With HSE, we obtain for InGa$_3$N$_3$As (Cm, No. 8) (+1% equibiaxial strain in (010)) a near-Fermi-level density of states (DOS, window half-width ≈ 0.2 eV) of 0.034 states/eV per atom, an E$_{strain}$ of 2.556 meV per atom and a mean in-plane stress σ$_∥$ (positive = tensile) of 2.782 GPa.
With HSE, we obtain for Cs2KLaI6 (Fm-3m) a computed band gap of 4.45 eV.
Calculations on PbHfO3 (R-3) with r²SCAN yield an E$_{form}$ of -2.73 eV per atom.
With LAK, we obtain for CaCd$_5$As$_4$ (P$\bar{3}$m1, No. 164) (remark: doubtful: it includes the strain energy of another functional's geometry) an E$_{form}$ of -0.38 eV per atom.
Calculations on HgZn3SeTe3 (Amm2) with TASK yield a directionally averaged hole effective mass (harmonic mean) of 0.240 m₀.
Calculations on Fr2RbH3 (I4/mmm) (-3% biaxial strain in the (100) plane, other dimensions held) with HSEsol+SOC yield a computed minimum direct band gap of 2.775 eV.
With B3PW91, we obtain for Na$_2$Ca$_2$AsP (P$\bar{4}$m2, No. 115) a computed band gap of 2.81 eV.
Calculations on Ca$_2$PtAuP$_2$ (P$\bar{6}$m2, No. 187) ((001)-plane biaxial strain: +4.5%, cell clamped out of plane) with LAK yield a near-Fermi-level density of states (DOS, window half-width ≈ 0.2 eV) of 0.240 states/eV per atom.
With MACE-MPA-0 (machine-learned potential), we obtain for LaRh2B2P (I4/mmm) a volume of 15.1 Å³/atom.
With GGA-PBEsol, we obtain for NbVAl$_2$ (I4/mmm, No. 139) a volume of 15.2 Å³/atom.
Calculations on CoRuPd$_4$Al$_6$ (I4/mmm, No. 139) with DFT-LDA yield an E$_{form}$ of -0.84 eV per atom.
With r²SCAN, we obtain for BaSrSn2N4 (I-4) a directionally averaged hole effective mass (harmonic mean) of 1.111 m₀ and a frequency of the highest optical mode at Γ in the computed cell of 675.9 cm⁻¹.
With HSE, we obtain for Ga$_3$BP$_4$ (P$\bar{4}$m2, No. 115) ((001)-plane biaxial strain: +2.25%, cell clamped out of plane) a nearest-neighbor distance averaged over all atoms of 2.279 Å, a smallest first-neighbour distance of gallium of 2.352 Å and a longest Ga bond length in the first coordination shell of 2.362 Å.
Calculations on Al$_2$Te$_2$BrI (P1, No. 1) with rVV10 yield a frequency of the highest optical mode at Γ in the computed cell of 408.6 cm⁻¹.
Calculations on zinc-blende BP (F-43m) (-1% uniaxial strain along [110]) with r²SCAN+D3(BJ)-ATM yield a volume of 11.5 Å³/atom. Measurements on unstrained BP (F-43m) find a volume of 11.68 Å³/atom (diffraction).
With HSE, we obtain for ordered Sn$_{0.2}$Ge$_{0.8}$ (C2/m, No. 12) a volume of 25.2 Å³/atom.
Calculations on cubic titanium disulfide (-1.5% equibiaxial strain in (110)) with PET-MAD-S 1.6+D3(BJ) (machine-learned potential) yield a volume of 18.6 Å³/atom. As measured, unstrained TiS2 (C2/m) has a volume of 39.12 Å³/atom (diffraction).
Calculations on Ru2WNbTa2 (Cmmm, #65) (at 5 GPa) with GGA-PBEsol yield a near-Fermi-level density of states (DOS, window half-width ≈ 0.2 eV) of 0.692 states/eV per atom.
With GGA-PBEsol, we obtain for Y4RuAg3 (P4/mmm) (remark: without LO-TO splitting) a highest Γ-point phonon frequency of 203 cm⁻¹.
Calculations on aluminum niobate (Cmmm, No. 65) with GGA-PBEsol yield an E$_{form}$ of -2.85 eV per atom.
Calculations on MgLuAu2Zn2 (P-3m1) (on the lattice of MgLaAu2Zn2) with vdW-DF-C09 yield a near-Fermi-level density of states (DOS, window half-width ≈ 0.2 eV) of 0.406 states/eV per atom.
Calculations on Ti$_3$C (Cmmm, No. 65) with HSE yield a computed band gap of 0.00 eV.
With TASK, we obtain for Pb2CdI6 (P-31m) (at 3 GPa) a computed band gap of 2.86 eV.
Calculations on Pt$_2$CuGa (Fmmm, No. 69) with HSE yield a computed band gap of 0.00 eV.
Calculations on Cd$_2$SnPbAs$_4$ (I$\bar{4}$2m, No. 121) with HSE yield a volume of 29.1 Å³/atom.
With PET-OMat-S (machine-learned potential), we obtain for CdZn$_2$Te$_3$ (P31m, No. 157) a lowest zone-center optical phonon frequency (negative if imaginary) of 35.36 cm⁻¹, a lattice thermal conductivity (κ$_{xx}$ + κ$_{yy}$ + κ$_{zz}$)/3 at 300 K of 5.085 W m⁻¹ K⁻¹, an in-plane (⊥ c) lattice thermal conductivity at 300 K of 5.077 W m⁻¹ K⁻¹, a c-axis lattice thermal conductivity at 300 K of 5.101 W m⁻¹ K⁻¹ and a mean κ$_{lat}$ of the monoisotopic crystal at T = 300 K of 5.175 W m⁻¹ K⁻¹.
With HSE, we obtain for VB2 (R-3m) (-0.8% uniaxial strain along [0001]) (remark: without LO-TO splitting) a highest Γ-point phonon frequency of 998 cm⁻¹.
Calculations on NaCd$_2$InSe$_2$S$_2$ (Fmm2, No. 42) with GGA-PBEsol yield an E$_{form}$ of -0.70 eV per atom.
Calculations on Cd2HgZnSe3S (Pmm2) (+2.4% biaxial strain in the (001) plane) with GGA-PBEsol yield a lowest zone-center optical phonon frequency (negative if imaginary) of 27.71 cm⁻¹.
Calculations on NbPt (Amm2, No. 38) (uniaxial [001] strain of +1%, laterally clamped) with PET-MAD-S 1.6 (machine-learned potential) (remark: without LO-TO splitting) yield a highest Γ-point phonon frequency of 211 cm⁻¹.
With r²SCAN+SOC, we obtain for ZrMo$_2$C (P6$_3$/mmc, No. 194) an E$_{form}$ of -0.06 eV per atom.
With GFN1-xTB (tight binding), we obtain for 3R-MoSSe (under an applied pressure of 4 GPa) (remark: doubtful: it relaxed to a cell whose proportions differ from the given one's by over 8%; without LO-TO splitting) a highest Γ-point phonon frequency of 371 cm⁻¹. Experiment gives MoSSe (Janus 2H-type monolayer, P3m1) a highest zone-centre phonon of 441 cm⁻¹ (monolayer, 298 K, Raman).